Calculations on cubic KTaO3 (-2% biaxial strain parallel to (001)) with PBE yield a total energy per atom referenced to zero strain of 16.76 meV/atom and a half-trace of the in-plane stress tensor (compression negative) of -10.46 GPa.
With r2SCAN, we obtain for LaSb5O12 (space group R-3m) (+2.4% biaxial strain in the (0001) plane) (remark: doubtful) a hole conductivity effective mass (directional harmonic mean) of 1.701 m0.
Calculations on LiPSe2 (space group C2/m) with PBEsol (remark: doubtful: it includes the strain energy of another functional's geometry) yield a ΔHf of -0.49 eV per atom.
Calculations on MgZnSe2 (space group Cm) (+0.8% biaxial strain parallel to (100)) with PET-MAD-S 1.6 (machine-learned potential) yield a volume per atom of 24.8 Å^3/atom.
With PET-MAD-S 1.6+D3(BJ) (machine-learned potential), we obtain for TiSn3S2Se6 (space group P3m1) (at 3 GPa) a volume per atom of 22.7 Å^3/atom.
With PW91, we obtain for Sn2GeSi3N8 (space group Pm) a conduction-band effective mass of 0.33 m0.
With HSE06, we obtain for Cd3SeTe2 (space group P-6m2) a calculated energy gap of 0.00 eV.
With LDA, we obtain for GaVCSn (space group P3m1) a D(E) averaged from about 0.2 eV below to about 0.2 eV above EF of 0.631 states/eV per atom, a mean Fermi velocity ⟨vF⟩ of 2.537 10⁵ m/s, a spin polarization P close to the Fermi level of 12.89 % and a maximum local spin moment of 0.263 μ_B.
Calculations on Cr6RuCoN2 (space group P4/mmm) with PBE yield a total magnetic moment per atom of 0.13 μ_B/atom.
Calculations on GaAl3N4 (space group P-4m2) (-1.2% biaxial strain parallel to (110)) with PBEsol yield a total energy per atom referenced to zero strain of 2.732 meV/atom and a half-trace of the in-plane stress tensor (compression negative) of -3.407 GPa.
Calculations on InAlO3 (space group Cm) with PET-OMAD-S (machine-learned potential) yield a volume per atom of 11.1 Å^3/atom.
With vdW-DF-cx, we obtain for ScGe2SbTe5 (space group P3m1) a conduction-band effective mass of 0.31 m0.
With PBE, we obtain for Hf2Ti3SiCN3 (space group Imm2) (constrained to the Hf2Zr3SiCN3 lattice) a D(E) averaged from about 0.2 eV below to about 0.2 eV above EF of 0.393 states/eV per atom.
Calculations on Al8Se5S3 (space group Cm) with PBE+D3(BJ) yield a hole conductivity effective mass (directional harmonic mean) of 0.515 m0.
With PBEsol, we obtain for LiRuY2 (space group Fm-3m) a volume per atom of 20.2 Å^3/atom.
Calculations on CoPtSi2 (space group Pm) (under 6 GPa pressure) with PET-OMat-S (machine-learned potential) yield a volume per atom of 13.1 Å^3/atom.
With PBE, we obtain for Ruddlesden–Popper K2La2Ti3O10 (+0.8% biaxial strain parallel to (110)) (remark: doubtful) a hole conductivity effective mass (directional harmonic mean) of 1.915 m0.
With LDA, we obtain for omeiite (OsAs2) a volume per atom of 16.7 Å^3/atom. As measured, it has a volume of 16.82 Å³/atom (diffraction).
With PET-OMat-S (machine-learned potential), we obtain for Sc3Ta3Cd2 (space group P-4m2) (-1% biaxial strain in the (100) plane) a total energy per atom referenced to zero strain of 1.397 meV/atom and a half-trace of the in-plane stress tensor (compression negative) of -1.135 GPa.
Calculations on B2 AuY (space group Pm-3m) with BLYP yield a bulk modulus K of 84 GPa.
Calculations on CdMg4Se5 (space group I-4m2) with PBE yield a volume per atom of 27.5 Å^3/atom.
Calculations on RuCo3Si4 (space group R3) with PBE yield a unit-cell parameter a of 6.382 Å, a lattice parameter c of 7.871 Å, a crystallographic density Dx of 7.002 g cm⁻³, a mean distance to the closest neighbouring atom of 2.324 Å, a shortest center-to-vertex distance in the Ru coordination polyhedron of 2.381 Å and a longest Ru–neighbour distance in the first coordination sphere of 2.814 Å.
With r2SCAN, we obtain for Zr2AsN2 (space group I4/mmm) (under 2 GPa pressure) a D(E) averaged from about 0.2 eV below to about 0.2 eV above EF of 0.224 states/eV per atom.
With PBE, we obtain for Hg2SeTe (space group P-4m2) (-4.5% strain along [001], no Poisson relaxation) a total energy per atom referenced to zero strain of 11.18 meV/atom and a uniaxial tensile stress (negative in compression) of -2.248 GPa.
Calculations on CdFeOS (space group R3m) (-0.5% uniaxial strain along [0001]) with optB88-vdW yield a calculated energy gap of 0.00 eV.
With PBE+U, we obtain for Rb3Co2F9 (space group P6_3/mmc) a unit-cell parameter a of 6.128 Å and a lattice parameter c of 14.59 Å.
With LDA, we obtain for SnSi5 (space group P21/m) (-2% biaxial strain in the (001) plane) a total energy per atom referenced to zero strain of 8.568 meV/atom and a half-trace of the in-plane stress tensor (compression negative) of -3.104 GPa.
With rSCAN, we obtain for HfSiC2 (space group R3m) (remark: doubtful) a conduction-band effective mass of 0.64 m0.
With HSE06, we obtain for TiAsCl (space group P3m1) (+1% biaxial strain parallel to (0001)) a calculated smallest direct gap of 1.721 eV.
Calculations on CuAu-ordered GaAlAs2 (space group P-4m2) with PET-MAD-S 1.6 (machine-learned potential) yield a volume per atom of 22.9 Å^3/atom.
With AM05, we obtain for BaCaFeNbO6 (space group F-43m) (constrained to the SrCaFeNbO6 lattice) a total magnetic moment per atom of 0.46 μ_B/atom.
Calculations on ScPb2NbO6 (space group Pmm2) (-1.5% biaxial strain parallel to (010)) with r2SCAN (remark: doubtful) yield a hole conductivity effective mass (directional harmonic mean) of 0.564 m0.